First-principles data

inverse perovskite InSc3N, at 1.5 GPa / LAK / mean atomic volume 18.2 Å3/atom [measured: InSc3N (Pm-3m) at ambient pressure: volume 17.60 Å³/atom (diffraction)]
PdCoSi4 (space group No. 166) / HSE03 / N(E) within ~0.2 eV of EF 0.145 states/eV per atom
Al3Co2 (space group No. 164), -2% biaxial strain in the (11-20) plane / r²SCAN / mean atomic volume 13.0 Å3/atom
Zn4Pd4MgLi3 (space group No. 8) / BLYP / N(E) within ~0.4 eV of EF 0.269 states/eV per atom
Zn3Rh4Sb (space group No. 139) / r²SCAN+SOC / N(E) within ~0.2 eV of EF 0.198 states/eV per atom
Sn3Cu7Ni2 (space group No. 44) / MACE-MPA-0 (machine-learned potential) / mean atomic volume 14.0 Å3/atom
CoAsS (space group P2/m) / GGA-PBEsol / N(E) within ~0.2 eV of EF 0.448 states/eV per atom / total-energy difference E − E_Pca21 127.8 meV atom⁻¹
Cu4Ni3Rh (space group No. 139) / MACE-MPA-0 (machine-learned potential) / B0 158 GPa
CuAg8 (space group No. 12) / WC (remark: doubtful: it includes the strain energy of another functional's geometry) / heat of formation 0.04 eV/atom
Ni3Co3W2 (space group No. 155), +1.5% biaxial strain in the (0001) plane / MACE-MPA-0 (machine-learned potential) / strain energy Es 6.269 meV atom⁻¹ / mean biaxial stress (tension positive) 5.574 GPa
Mg4HfTiO8 (space group P-1) / MACE-MPA-0 (machine-learned potential) / lowest zone-centre optic mode frequency (negative when imaginary) -111.7 1/cm
Ti3Ca4O10 (space group No. 139), at 10 GPa / HSE / volumetric change -4.979 %
Bi3Sn4In4Sb (space group No. 215) / BEEF-vdW (remark: doubtful) / N(E) within ~0.4 eV of EF 0.306 states/eV per atom
BiTiO3 (space group P63/mmc) / r²SCAN / N(E) within ~0.2 eV of EF 0.534 states/eV per atom
Ga3B3As4Sb2 (space group No. 156), -2.4% biaxial strain in the (0001) plane / HSE / calculated electronic band gap 0.00 eV
PbZn2Au (space group No. 123), on the lattice of AuZn2Ga / r²SCAN / N(E) within ~0.2 eV of EF 0.286 states/eV per atom / ⟨vF⟩ 10.95 10⁵ m/s
LaTaN2O (space group Fmmm), +0.5% biaxial strain in the (100) plane / GGA-PBEsol / mean atomic volume 13.0 Å3/atom
C49 zirconium disilicide, at 20 GPa / mTASK / N(E) within ~0.2 eV of EF 0.150 states/eV per atom
OsBeSi (space group No. 107) / r²SCAN0 / calculated electronic band gap 2.04 eV
Ca3PBrCl2 (space group No. 123) / r²SCAN / calculated electronic band gap 2.06 eV
Mg2PbZnTe4 (space group Pm) / HSE / electron effective mass m* 0.42 m₀
CuPt5Co4 (space group No. 123), +2% biaxial strain in the (001) plane / LDA / magnetization M 0.92 μB per atom
Sn3CdSe4 (space group No. 166), R3m order with 12% unlike pairs / SOGGA (remark: doubtful: it includes the strain energy of another functional's geometry) / heat of formation -0.44 eV/atom
CoBa2B2O6 (space group No. 166), +3.6% biaxial strain in the (0001) plane, other dimensions held / optB88-vdW / spin polarization near EF -99.96 % / largest local magnetic moment (spin contribution) 2.602 Bohr magnetons